MACE-MPA-0 (machine-learned potential) predicts that C4 Cr2 Mo1 Ta1 in Pmm2, No. 25 has a ΔE$_{f}$ of 0.0 eV atom⁻¹.
PBEsol gives Cd1 S1 Se5 Zn5 in P3m1, No. 156 a ΔE$_{f}$ of -0.7 eV atom⁻¹.
PBEsol predicts that BaMn3O4 in Cmmm (remark: doubtful) has a net magnetic moment μ of 1.3 μB per atom.
PET-OMat-S (machine-learned potential) predicts that Fe1 Pt3 in Cmcm, No. 63 (remark: not the ground state) has a V/N of 15 A^3/atom. In experiments on Fe1 Pt3 (Pm-3m), the volume is 14.42 Å³/atom (diffraction).
r2SCAN gives CdMn3Se2Te2 in R3m (at 2 GPa) (remark: not the ground state; doubtful: the gap is so narrow that the bands may be crossed or inverted) a calculated band gap of 0.1 eV.
MACE-MPA-0 (machine-learned potential) predicts that Al3 Ga1 N2 P2 in P3m1, No. 156 has a stiffness matrix element C44 of 39.38 GPa, a Poisson's ratio ν$_{H}$ in the Hill approximation of 0.309, a Vickers hardness H$_{V}$ from an empirical formula of 6.533 GPa, a polycrystalline longitudinal sound velocity of 6.982 km/s, an isotropic aggregate V$_{S}$ of 3.671 km/s and a Debye temperature from elastic constants of 489.6 K.
r2SCAN predicts that In3Al2N2As3 in R3m (+2.4% biaxial strain in the (0001) plane) has a DOS within ~0.2 eV of E$_{F}$ of 0.065 states/eV per atom, an E$_{strained}$ − E$_{unstrained}$ of 11.36 meV/atom and a ⟨σ$_{∥}$⟩ (tension positive) of 3.645 GPa.
HSE06 predicts that Heusler NbCo$_{2}$Al in Fm$\bar{3}$m, No. 225 has a DOS within ~0.2 eV of E$_{F}$ of 0.231 states/eV per atom, a spin polarization ratio near the Fermi energy of 7.07 % and a maximum local spin moment of 1.423 μ_B. Experimentally, it has an ordered moment of 0.67 μB (for Co).
r2SCAN predicts that Zn3Sb2 in C2/m (+2.4% biaxial strain in the (010) plane) has a V/N of 26 A^3/atom.
PBEsol predicts that Pd5 Zr3 in P4/mmm, No. 123 has a ΔE$_{f}$ of -0.8 eV atom⁻¹.
HSE06 predicts that In1 S6 Y3 in Cmc2$_{1}$, No. 36 (uniaxial strain ∥ [100]: -1.5%) has a calculated direct band gap of 3.140 eV, an E$_{strained}$ − E$_{unstrained}$ of 2.081 meV/atom and a uniaxial stress σ (positive in tension) of -1.822 GPa.
HSE06 gives rutile manganese dioxide a V/N of 9 A^3/atom. Experimentally, MnO2 (P42/mnm) has a volume of 9.30 Å³/atom (diffraction).
PBEsol+DMFT gives Te4 V2 Zr1 in Cm, No. 8 a calculated band gap of 0.3 eV.
SevenNet-l3i5 (machine-learned potential) predicts that Al2Ti2O7 in C2/m (remark: without LO-TO splitting) has a highest phonon wavenumber at q = 0 (without LO–TO splitting) of 915 cm^-1.
LDA gives Cd3 S1 Se3 Te1 Zn2 in Cm, No. 8 (remark: doubtful: the gap is so narrow that the bands may be crossed or inverted) a calculated direct band gap of 0.154 eV.
LDA gives Cd5 Hg1 S2 Te4 in P3m1, No. 156 a ΔE$_{f}$ of -0.4 eV atom⁻¹.